Formula  Space group  Case  Method  Volume [A^3/atom]  experimental value
Ag2Sb2MnSe6  C2  67% unlike-species pairs, C2 ordering  MACE-MPA-0 (machine-learned potential)  24.6  -
Pb5HgSe3Te3  P3m1  -  PBEsol  29.8  -
TiNb15  Pm-3m  (110) biaxial strain, ε = +0.8%  HSE06  17.8  -
Sc3SnO  Pm-3m  -  LDA  16.5  -
SrAuAl2Ge  I4mm  -  PET-OMAD-S (machine-learned potential)  20.5  -
In3Al2Sb3As2  Cm  (001) biaxial strain, ε = -1%  HSE06  29.4  -
Ca2Nb2O7  C2/m  +2% biaxial strain in the (001) plane  r2SCAN  16.3  unstrained Ca2Nb2O7 (Pna21): volume 12.72 Å³/atom (diffraction)
AgCSe3  R-3c  -  PBEsol  21.3  -
β-InSe  P63/mmc  -1% uniaxial strain along [0001]  PET-MAD-S 1.6+D3(BJ) (machine-learned potential)  29.3  -
Sr2ZrPbO6  I4/m  -  PBEsol  14.1  -
Ga3Al5PAs7  Pm  -1.6% uniaxial strain along [001]  r2SCAN  22.3  -
Ta3As2  P4/m  -  BEEF-vdW  17.3  -
SrCaMoO5  P1  -  HSE06  16.3  -
TaRh2B4  Immm  -  BLYP  10.0  -
W6AgSe8  R-3  -  GFN1-xTB (tight binding)  20.0  -
W5Mo7  P2/m  (001) biaxial strain, ε = +1%  PET-OMat-S (machine-learned potential)  16.1  -
Co3Cu2AgSb6  R-3  -  PBEsol  18.1  -
spinel ZnGa2O4  Fd-3m  +1% biaxial strain in the (001) plane  PBEsol  10.5  -
Zr5TiGa2C2  Amm2  -  MACE-MPA-0 (machine-learned potential)  16.9  -
Heusler Co2FeIn  -  -  HSEsol  13.6  volume 11.67 Å³/atom (diffraction)
D022 VPd3  I4/mmm  -  PET-OMat-S (machine-learned potential)  14.6  volume 14.34 Å³/atom (diffraction)
Sc3Ni2Ag  P4/mmm  (100) biaxial strain, ε = -2.4%  r2SCAN  16.7  -
MgCuSn2  Cmcm  -  PET-OMat-S (machine-learned potential)  21.8  -
gamma-TiAl  P4/mmm  +1% [001] uniaxial strain  LDA  15.4  -
PtNi6Au  P4/mmm  (001) biaxial strain, ε = -2.25%  PBEsol  11.6  -
ordered Ti0.5Zr0.5N  C2/m  +0.8% [010] uniaxial strain  r2SCAN  10.9  -
BaScCuSe3  Cmcm  +1.5% [100] uniaxial strain  r2SCAN  24.4  -
La2NiHgO6  R-3  -  PBEsol  12.9  -
CdPbSeTe  P4/nmm  2 GPa  PBEsol  27.4  -
CoPd2AuIn2  P-4m2  -  r2SCAN  17.5  -
Hf4S6SeTe  P3m1  -  r2SCAN+rVV10  23.6  -
C14H20CuF12N2O2  P2/c  -  SevenNet-0+D3(BJ) (machine-learned potential)  9.4  volume 10.31 Å³/atom (295 K, diffraction)